Crystal  Symmetry  System  Functional  Remark  Atomic volume [Å³ per atom]  measured
Mg3ZnO4  Pm-3m  -3% biaxial strain in the (001) plane  DFT-PBE  -  9.4  -
tetragonal C1 N1 Nb2 Si2  P4mm  -  DFT-r2SCAN  -  11.5  -
Ti2RuMo  P4/mmm  -  PET-OMAD-S (machine-learned potential)  -  14.7  -
rock-salt NaF  Fm-3m  +0.5% biaxial strain in the (001) plane  WC  -  12.6  unstrained NaF (Fm-3m): volume 12.49 Å³/atom (341 K, diffraction)
HfCd3  I4/mmm  -  DFT-r2SCAN  -  21.0  -
L10 AuCu  P4/mmm  -  EAM (force field)  doubtful: it relaxed to a cell whose proportions differ from the given one's by over 8%  14.1  volume 14.39 Å³/atom (diffraction)
diamond cubic tin  -  -  DFT-PBEsol  -  35.0  volume 34.19 Å³/atom (diffraction)
MgBe  Pmma  -  PET-OMAD-S (machine-learned potential)  -  14.6  -
β-cristobalite-type germanium dioxide  I-42d  -  DFT (LDA)  -  15.4  GeO2 (P42/mnm): volume 9.21 Å³/atom (diffraction)
B1 titanium carbide  -  -  DFT-PBE  -  10.2  volume 10.13 Å³/atom (diffraction)
L11 PtCu  R-3m  -  DFT-r2SCAN  -  13.6  -
beta-cobalt aluminide  -  at a pressure of 15 GPa  vdW-DF-cx  -  10.6  -
hexagonal Ru$_2$IrNi intermetallic  P-6m2  -  DFT (LDA)  -  12.7  -
delafossite ScCuO2  R-3m  +1% biaxial strain in the (10-10) plane  PET-MAD-S 1.6 (machine-learned potential)  -  12.9  unstrained ScCuO2 (R-3m): volume 12.75 Å³/atom (diffraction)
BaCu2S2  I4/mmm  -  PET-MAD-S 1.6 (machine-learned potential)  -  19.0  BaCu2S2 (Pnma): volume 19.51 Å³/atom (diffraction)
trigonal titanium niobium carbide TiNb$_2$C$_3$  P-3m1  -  PET-MAD-S 1.6 (machine-learned potential)  -  10.9  -
PbCa2N2  I4/mmm  -  DFT-PBEsol  -  17.0  -
cubic Ge1 In1  Pm-3m  -  DFT-PBE  -  23.2  -
Na3As-type sodium phosphide  -  (0001) plane strained biaxially by -1%  DFT-PBEsol  -  22.5  unstrained Na3P (P63/mmc): volume 23.32 Å³/atom (165 K, diffraction)
rutile tin dioxide  -  initially in the rutile phase  PET-OMAD-S (machine-learned potential)  -  12.2  volume 11.92 Å³/atom (diffraction)
rock-salt CaTe  Fm-3m  at 2 GPa  DFT-PBEsol  -  29.9  CaTe (Fm-3m) at ambient pressure: volume 31.93 Å³/atom (diffraction)
tetragonal Ta$_3$Ru$_2$Al intermetallic  P4/mmm  -  DFT-PBEsol  -  16.0  -
cubic cesium potassium iodide CsK$_3$I$_4$  Pm-3m  -  DFT-PBEsol  -  47.2  -
rhombohedral magnesium zinc oxide MgZnO$_2$  R-3m  -  DFT-PBE  -  10.0  -